compound	symmetry	system	expt.	theory	remark	result
Zr2TaNbN4	Pmm2	Bi substituting for Nb, 1 in 4	-	r²SCAN	-	mean density of states in a window of roughly ±0.4 eV centred on E_F 0.334 states/eV per atom
3R-tungsten disulphide	R3m	atomically thin sheet, 1 layer	WS2 (R3m): optical gap 2.02 eV (film, 1 layer, photoluminescence band centre)	HSE06@PBE	-	calculated band gap 2.47 eV
BiSb3Te4Se2	-	atomically thin sheet	-	PET-OMat-S+D3(BJ) (machine-learned potential)	-	enthalpy of formation -0.12 eV atom⁻¹
rhombohedral magnesium germanium nitride(11-20) slab	R-3m	7.4 Å film	-	GGA-PBEsol	-	valence band maximum below the vacuum level 4.32 eV
hexagonal HfSiC2	P63mc	under +0.8% of biaxial strain in the (0001) plane (on the ordered crystal's own axes)	-	GGA-PBE	-	calculated largest gap near E_F 1.178 eV; calculated HOMO-LUMO gap 1.178 eV
wurtzite zinc(II) oxide(10-10) slab	-	8.5 Å film	electron affinity 4.6 eV (single crystal, (10-10) face, sputtered and annealed, extrapolated to time zero after annealing, ARUPS)	r²SCAN	-	electron affinity χ 4.47 eV
orthorhombic Ge2N2O(010) slab	Cmc21	11.7 Å film	-	GGA-PBE	-	average nearest-neighbor distance 1.791 Å; extent of the slab's atomic coordinates along the surface normal 10.35 Å; smallest interatomic separation 1.733 Å
rhombohedral SnGeSeTe(11-20) slab	R3m	8.3 Å film	-	GGA-PBE	-	electron affinity χ 4.01 eV
MnP-type palladium monosilicide(001) slab	-	9.1 Å film	-	GGA-PBEsol	-	average nearest-neighbor distance 2.416 Å; extent of the slab's atomic coordinates along the surface normal 8.010 Å; smallest interatomic separation 2.395 Å
HfZrO4	P21	-	-	PBE0@PBE	-	calculated direct gap E_g,dir 6.448 eV
PbCdTe2	R-3m	(11-20) surface, 4.4 Å film	-	optB86b-vdW	-	electron affinity χ 4.00 eV
tetragonal AuSn3(110) slab	P4/mmm	8.4 Å film	-	PET-MAD-S 1.6 (machine-learned potential)	-	surface energy per unit area 0.51 J/m²
tungsten diselenide	-	neutral tungsten vacancy in a sheet, 36-atom cell	-	GGA-PBE	-	workfunction 4.85 eV
trigonal BaMg2Sb2(10-11) slab	P-3m1	11.2 Å film	-	LDA	-	valence band maximum below the vacuum level 4.62 eV
CuPt-ordered Ga2PAs	R3m	antimony replacing arsenic, 1 in 7	undoped Ga2PAs (alloy, F-43m): band gap 2.0 eV (300 K)	HSE06@PBE	-	calculated largest gap near E_F 1.523 eV; calculated HOMO-LUMO gap 1.523 eV
HfTa4C5	C2/m	(100) surface, 9.1 Å film	-	PET-MAD-S 1.6 (machine-learned potential)	-	surface energy per unit area 3.76 J/m²
monoclinic In3NAsSb	Cm	-	-	GGA-PBEsol	-	mean density of states in a window of roughly ±0.4 eV centred on E_F 0.210 states/eV per atom
BaSi	Cmcm	(001) surface, 10.2 Å film	-	revPBE+D3(BJ)	-	mean density of states in a window of roughly ±0.2 eV centred on E_F 0.699 states/eV per atom
FeCoNi	-	(010) film, about 9 Å thick (on the ordered crystal's own axes)	-	GGA-PBEsol	-	mean density of states in a window of roughly ±0.2 eV centred on E_F 1.175 states/eV per atom; spin polarization around the Fermi energy -68.47 %; largest on-site spin moment 2.805 μB
GaAl2PAs2	Imm2	neutral Ga vacancy, 30-atom cell, from the pure elements	-	PBE+D3(BJ)	doubtful: it includes the strain energy of another functional's geometry	formation energy E_f 4.39 eV
zinc-blende ZnTe(110) slab	-	13.1 Å film	ZnTe (F-43m): electron affinity 3.5 eV (approximate value)	HSEsol	-	electron affinity χ 3.47 eV
potassium metal	-	(111)-oriented film, about 12 Å thick, with Cs for the outermost K	-	r²SCAN+D3(BJ)	doubtful	mean density of states in a window of roughly ±0.2 eV centred on E_F 1.011 states/eV per atom
ScHf5	P-62m	-	-	r²SCAN	-	mean density of states in a window of roughly ±0.2 eV centred on E_F 0.599 states/eV per atom
orthorhombic Ta2NbC3(010) slab	Immm	4.5 Å film	-	GGA-PBE	-	mean density of states in a window of roughly ±0.2 eV centred on E_F 0.391 states/eV per atom